Simulation summary

- Ca2InPd4Sn, (10-10) thin film, about 8 Å thick: mBEEF work function 3.49 eV
- (11-20) CaHSbZn surface (R-3m, no. 166), 8.6 Å film: r2SCAN E_surf 0.52 J/m^2
- NaAlSe2 (C2/c), (010) surface, 4.4 Å film: MS1 theoretical minimum vertical band gap 3.802 eV
- La2AuIn8 (P4/mmm): r2SCAN+SOC average DOS within approximately ±0.4 eV of the Fermi level 0.416 states/eV per atom
- (1 0 0) FeRuSi surface (Cmcm, no. 63), 7.6 Å film: HSE06 net spin moment 1.19 Bohr magnetons per atom
- M'-type GdO4Ta: SevenNet-l3i5 (machine-learned potential) atomic volume 13.0 Å3/atom [experimental value: volume 12.61 Å³/atom (diffraction)]
- PdSr3 (Cmcm, no. 63), Hf substitutional on Sr (14-fold site), 1 in 18: PET-OMAD-S (machine-learned potential) substitution energy E_sub 1.69 eV
- (0 1 0) Pd3Sb2 surface (Ibam, no. 72), 10.9 Å film: r2SCAN average distance from each atom to its closest neighbor 2.641 Å, film thickness (nucleus to nucleus) 8.740 Å, shortest interatomic distance 2.613 Å
- As2Be (P21/c, no. 14), neutral As vacancy (site 1 of 4), 48-atom cell, As-rich: LDA (remark: doubtful: it includes the strain energy of another functional's geometry) defect formation enthalpy ΔH_f 2.99 eV
- Ni2Ta (Fmmm, no. 69): PBEsol average DOS within approximately ±0.4 eV of the Fermi level 0.483 states/eV per atom
- Pb2GeBr6 (P-31m): r2SCAN+rVV10 atomic volume 33.3 Å3/atom
- IrIn2O6 (P42/mnm), (001) surface, 14.7 Å film: LDA average DOS within approximately ±0.2 eV of the Fermi level 0.679 states/eV per atom, max. atomic spin moment m_s 0.001 Bohr magnetons
- Au3Ca2SnZn4 (P-4m2, no. 115), neutral Ca vacancy, 30-atom cell: r2SCAN mean outward relaxation of the nearest neighbours around the defect -0.008 Å, max. displacement of host atoms 0.089 Å
- Fe2MoNbTi2 (C2/m, no. 12): r2SCAN average DOS within approximately ±0.4 eV of the Fermi level 0.914 states/eV per atom
- MgSc2Hf (P4/mmm): PBEsol lowest optical-branch frequency at the BZ center (negative for an imaginary mode) 131.3 cm-1
- CdHg2S4Sn (I-4, no. 82): PBEsol (remark: doubtful: the cell and its end members may not have kept one structure) formation energy referenced to the I-42m phases of SnHg3S4 and SnCd3S4 1.195 meV atom⁻¹
- stannite Cu2ZnSiS4 (I-42m), Te substituting for S, 1 in 16: HSE06 theoretical largest E_g near the Fermi energy 2.026 eV, theoretical HOMO-LUMO gap 2.026 eV [experimental value: undoped Cu2ZnSiS4 (orthorhombic wurtz-stannite, Pmn21): optical gap 3.25 eV (optical band edge)]
- SbY2 (P4/nmm, no. 129): GAM (remark: doubtful: it includes the strain energy of another functional's geometry) E_f -0.52 eV per atom
- Ba3O9Sc4 (R-3m, no. 166): PBEsol E_f -3.34 eV per atom
- Hf2RuSi2 (C2/m, no. 12), Co substitutional on Ru, 1 in 6: optB86b-vdW average DOS within approximately ±0.4 eV of the Fermi level 0.513 states/eV per atom
- Mn2Ru2Rh2SiGe (P-4m2): AM05 average DOS within approximately ±0.4 eV of the Fermi level 0.537 states/eV per atom, DOS spin polarization near E_F 84.45 %, max. atomic spin moment m_s 3.382 Bohr magnetons
- Al8Pt (I4/mmm, no. 139): r2SCAN average DOS within approximately ±0.4 eV of the Fermi level 0.360 states/eV per atom
- (0 0 1) Ir5MgSc6 surface (Immm, no. 71), 13.7 Å film: HSE06 theoretical band gap 0.00 eV
- Mg2Pd3Sb (P-3m1, no. 164): r2SCAN+D3(BJ) E_f -0.68 eV per atom